First-principles data

Crystal & Symmetry & expt. & Functional & Cell volume per atom [Å^3/atom] \\
\hline
CaAl2Se4 & I-4 & - & GGA-PBE & 27.4 \\
Fe$_{4}$Hf$_{3}$Ge$_{4}$ & Immm & - & DFT-LDA & 14.0 \\
ScNiAl & Cmcm & - & GGA-PBE & 15.7 \\
AuYbGe & P6$_{3}$/mmc & AuYbGe (Pnma): volume = 20.48 Å³/atom (diffraction) & r²SCAN & 21.1 \\
CdCuO$_{2}$ & P2$_{1}$/m & - & r²SCAN & 12.7 \\
cubic perovskite MgCsF$_{3}$ & - & - & r²SCAN & 14.8 \\
AsO2Cl3 & Pc & - & r2SCAN+D4 & 24.9 \\
TiVO4 & I41md & - & r2SCAN+U & 10.1 \\
HfSiS & Pnma & HfSiS (P4/nmm): volume = 16.52 Å³/atom (diffraction) & r²SCAN & 17.2 \\
InTeF$_{7}$ & P1 & - & r2SCAN+rVV10 & 13.6 \\
BiTeBr & P3m1 & - & GGA-PBE & 39.4 \\
VSc$_{2}$MnO$_{6}$ & R3 & - & r²SCAN & 11.0 \\